DFT results

crystal & space group & system & method & V/N [Å³ per atom] & expt. \\
\hline
ZnNi2GeO5 & C2 & - & r2SCAN+U & 9.9 & - \\
Mn3Pb & Cmcm & - & r2SCAN meta-GGA & 18.1 & - \\
TiCr2In & P4mm & - & r2SCAN meta-GGA & 16.1 & - \\
Ca5CAs2 & P-62m & - & r2SCAN meta-GGA & 27.6 & - \\
Cu2MnTiO6 & P1 & - & r2SCAN+U & 9.8 & - \\
TaNb2Te5 & C2/m & treated as non-magnetic & r2SCAN+rVV10 & 26.7 & - \\
Sc2Mn3Co & P63/mmc & no spin & r2SCAN meta-GGA & 13.4 & - \\
Bi2TeSe6 & R-3m & - & r2SCAN+rVV10 & 28.8 & - \\
pseudowollastonite-type BaGeO3 & - & - & r2SCAN meta-GGA & 18.3 & - \\
Sn3O2 & P2/m & - & r2SCAN+rVV10 & 18.1 & - \\
Bi2SnS5 & C2/m & - & r2SCAN+rVV10 & 24.2 & - \\
Au2RuTe3 & P1 & - & r2SCAN+rVV10 & 22.6 & - \\
MnRuAs & P-62m & - & r2SCAN meta-GGA & 14.8 & volume = 14.76 Å³/atom (diffraction) \\
TiFePd6 & P63/mmc & - & r2SCAN meta-GGA & 14.6 & - \\
Ag2TeO2 & P21/m & - & r2SCAN+rVV10 & 18.8 & - \\
Tl2NiF6 & F-43m & - & r2SCAN meta-GGA & 16.1 & - \\